Calculated properties

[PET-MAD-S 1.6 (machine-learned potential)] RuAl2 in I4/mmm, #139: cell volume per atom = 13.8 Å^3/atom
[PET-OMat-S (machine-learned potential)] Sr2SbVO6 in Pm: cell volume per atom = 16.2 Å^3/atom
[GGA-PBEsol] alpha-anhydrous magnesium sulfate: cell volume per atom = 11.8 Å^3/atom [experiment: volume = 10.96 Å³/atom (4 K, diffraction)]
[GGA-PBEsol] GaAlAsSb in Cm: cell volume per atom = 25.7 Å^3/atom
[rVV10] W2Ta2S3Te4Se in P3m1, #156: cell volume per atom = 23.3 Å^3/atom
[PET-OMAD-S+D3(BJ) (machine-learned potential)] Cd2AsI in P3m1, #156: cell volume per atom = 31.1 Å^3/atom
[EAM (force field)] TaWMo3 in Cm: cell volume per atom = 16.1 Å^3/atom
[PET-OMAD-S+D3(BJ) (machine-learned potential)] InScAl2N4 in Pm, #6: cell volume per atom = 12.3 Å^3/atom
[PET-OMat-S (machine-learned potential)] RuNiGe2 in Pmn21, #31: cell volume per atom = 14.5 Å^3/atom
[PET-OMat-S (machine-learned potential)] B2 CoAl in Pm-3m: cell volume per atom = 11.6 Å^3/atom
[rigid-ion Morse (force field)] alpha-PbO2-type tin(IV) oxide: cell volume per atom = 11.8 Å^3/atom [experiment: SnO2 (P42/mnm): volume = 11.92 Å³/atom (diffraction)]
[PBEsol+D3(BJ)-ATM] NaLiNb2O6 in R3, #146: cell volume per atom = 11.6 Å^3/atom
[GGA-PBEsol] Sr4HfZrSn2O12 in I4/m, #87: cell volume per atom = 13.5 Å^3/atom
[PET-OMat-S (machine-learned potential)] ordered Al0.5Ga0.5 in P4/mmm, #123: cell volume per atom = 17.6 Å^3/atom
[PET-MAD-S 1.6 (machine-learned potential)] Ti3S4 in P63/m, #176: cell volume per atom = 18.8 Å^3/atom
[MACE-MPA-0 (machine-learned potential)] barium selenite (BaSeO3) in P21/m, #11: cell volume per atom = 18.5 Å^3/atom